Within DFT (r2SCAN), tetragonal Cu4Ge (I4/m) is found to have a superconducting critical temperature Tc at μ* = 0.10 of 0.00 K and a superconducting critical temperature Tc at μ* = 0.16 of 0.00 K.
Within r²SCAN+rVV10, orthorhombic ZrMgBa2Se5 (Cmc21) is found to have an rms displacement of Zr along the a axis at 298 K of 0.115 Å, a Zr rms displacement from equilibrium along b, ⟨u_b²⟩^(1/2), at 298 K of 0.097 Å, a root-mean-square displacement of zirconium along the c axis at 298 K of 0.116 Å, an rms displacement of Se along the a axis at 298 K of 0.098 Å, a Se rms displacement from equilibrium along b, ⟨u_b²⟩^(1/2), at 298 K of 0.103 Å and a root-mean-square displacement of selenium along the c axis at 298 K of 0.107 Å.
hexagonal RuMg7Y3 (P63/mmc) was studied in DFT (r2SCAN), where its electron–phonon mass-enhancement parameter λ equals 0.27, its percentage of the electron-phonon coupling constant λ from the three lowest branches equals 11 %, its superconducting transition temperature equals 0.00 K, its Tc^aniso equals 0.00 K, its phonon-enhanced Sommerfeld coefficient equals 16 mJ/(K² mol of formula units) and its Fermi-level density of states g(EF) summed over spin equals 0.50 per eV per atom.
Within DFT (r2SCAN), orthorhombic strontium yttrium oxide (SrY2O4) (Pnma) is found to have an rms displacement of O along the a axis at 298 K of 0.087 Å, an O rms displacement from equilibrium along b, ⟨u_b²⟩^(1/2), at 298 K of 0.076 Å and a root-mean-square displacement of oxygen along the c axis at 298 K of 0.082 Å.
Within r²SCAN+U, monoclinic V3NbO8 (Cm) (remark: without LO-TO splitting) is found to have an ω_max(Γ) of 899 cm^-1.
monoclinic ScCu2O4 (C2/c) (temp. 600 K) was studied in DFT (r2SCAN), where its median MFP of heat-carrying phonons equals 16 nm, its median velocity of the phonons responsible for heat conduction equals 3.3 km/s and its τ_median of heat-conducting phonons equals 4.4 ps.
Within r²SCAN and r²SCAN+rVV10, BaCa2Se3 (P-3m1) is found to have a static εr of 11.5.
Within r²SCAN+rVV10, tetragonal MgCaK2Sb2 (P-4m2) (temp. 600 K) is found to have a lattice thermal conductivity κL of 1.0 W/mK, a monoisotopic lattice thermal conductivity of 1.0 W/mK, a polycrystalline lattice thermal conductivity (100 nm grain size) of 0.84 W/mK, a thermal diffusivity of the lattice of 0.85 mm²/s, an isochoric heat capacity Cv of 1.18 MJ/(m³ K) and a heat-capacity-weighted mean anharmonic linewidth relative to frequency (%) of 5.6.
rhombohedral Co10Ba3O17 (R-3m) was studied in r²SCAN+U, where its Ba root mean square displacement (1D RMSD) at 298 K equals 0.083 Å, its Co root mean square displacement (1D RMSD) at 298 K equals 0.061 Å and its O root mean square displacement (1D RMSD) at 298 K equals 0.079 Å.
Within DFT (r2SCAN), cubic ZnBa2TeO6 (Fm-3m) is found to have a Fröhlich α for holes of 4.2 and a Fröhlich α for electrons of 1.4.
As measured, CsCr5S8 (C2/m) has a volume of 18.73 Å³/atom (diffraction). Within DFT (r2SCAN), CsCr5S8 (C2/m) is found to have a cell volume per atom of 19.3 A^3/atom.
Electrons in ZnPt3O6 (Cmmm) was studied in r²SCAN with spin–orbit coupling (remark: The undoped crystal's own electrons and holes change the coefficient by 10 μV/K or more up to 10²⁰ per cm³ at 600 K and up to 10²⁰ at 900 K, and the second set's often at heavier doping and lower temperature too. Those values, of which some even have their sign reversed, hang on the gap, and on giving electrons and holes the same relaxation time. r2SCAN usually makes a gap too narrow. HSE06 gives these bands a gap of 1.12 eV), where its 300 K Seebeck coefficient when doped to 1e+18 carriers per cubic centimeter equals -702 μV/K, its 300 K Seebeck coefficient when doped to 1e+19 carriers per cubic centimeter equals -508 μV/K, its 300 K Seebeck coefficient when doped to 1e+20 carriers per cubic centimeter equals -319 μV/K and its 300 K Seebeck coefficient when doped to 1e+21 carriers per cubic centimeter equals -149 μV/K.